Calculated properties

monoclinic Cu2NiSn [Pm] (shear strain of +1.5% between the [001] and [010] directions) was studied in PET-OMat-S (machine-learned potential), where its strain-induced change in total energy equals 0.501 meV/atom and its τ equals 0.760 GPa.
Within DFT-PBEsol, monoclinic CuZr [Cm] ((100) in-plane biaxial strain of -1.2%) is found to have a maximum distance from Cu to its first-shell neighbors of 3.250 Å and a perpendicular strain ε⊥ along the (100) normal of 1.958 %.
Within PBE+D4, rhombohedral KBiO2 [R-3m] is found to have a lowest zone-centre optic mode frequency (negative when imaginary) of 41.21 cm-1.
tetragonal GeSi2C3 [I-4m2] (lattice fixed to that of PbSi2C3) was studied in DFT-PBEsol, where its bulk elastic modulus equals 108 GPa.
K2SeBr6 [Fm-3m] (+0.5% uniaxial strain along [110]) was studied in rSCAN (remark: doubtful), where its reciprocal of the direction-averaged inverse hole effective mass equals 1.075 m_e.
Within PET-OMat-S (machine-learned potential), trigonal HfMoC [P3m1] is found to have a lowest zone-centre optic mode frequency (negative when imaginary) of 135.4 cm-1.
cubic NaLiSe [F-43m] ((001) in-plane biaxial strain of -2.25%) was studied in GW (G0W0@PBE), where its calculated E_gap equals 4.2 eV.
Within DFT-PBE, rhombohedral InAlNSb [R3m] (-2.25% strain applied along the [1-100] axis) is found to have a D(E) averaged from about 0.2 eV below to about 0.2 eV above EF of 0.241 states/eV per atom and an axial stress under uniaxial loading (tensile positive) of -0.961 GPa.
Within PET-OMat-S (machine-learned potential), RuCoPdSi6 [P3m1] (remark: without LO-TO splitting) is found to have a highest optical phonon frequency at Γ of 361 cm-1.
IrCoSi4 [R-3m] was studied in DFT-PBEsol, where its E_form equals -0.6 eV atom⁻¹.
Within DFT-r2SCAN, monoclinic ordered In0.75Ga0.25P [Cm] (+1% strain applied along the [001] axis) is found to have a calculated E_gap of 1.0 eV. Measurements on In0.75Ga0.25P (P63mc) find a band gap of 1.6 eV (nanostructure, 10 K, photoluminescence assigned to band-to-band emission).
rhombohedral In2Ga2AlP5 [R3m] was studied in PET-OMat-S (machine-learned potential), where its modulus of rigidity (Hill average) equals 38.47 GPa and its E_Hill equals 97.19 GPa.
W4Mo3 [Fmm2] (-2% uniaxial strain along [010]) was studied in EAM (force field), where its strain-induced change in total energy equals 7.330 meV/atom and its axial stress under uniaxial loading (tensile positive) equals -7.383 GPa.
NaCl-type BaS was studied in DFT-r2SCAN, where its mean atomic volume equals 33 Å^3/atom. In the lab, BaS (Fm-3m) shows a volume of 32.58 Å³/atom (diffraction).
Within rev-vdW-DF2, monoclinic MnNiP2S6 [C2] is found to have an E_form of -0.4 eV atom⁻¹.
SnGe4Si7 [Cm] was studied in DFT-PBEsol, where its modulus of rigidity (Hill average) equals 50.70 GPa, its E_Hill equals 125.2 GPa, its polycrystalline Poisson's ratio ν (Hill average) equals 0.235, its Vickers hardness predicted by an empirical model equals 7.656 GPa, its vL (polycrystal) equals 6.181 km/s and its speed of sound (shear waves, polycrystal) equals 3.639 km/s.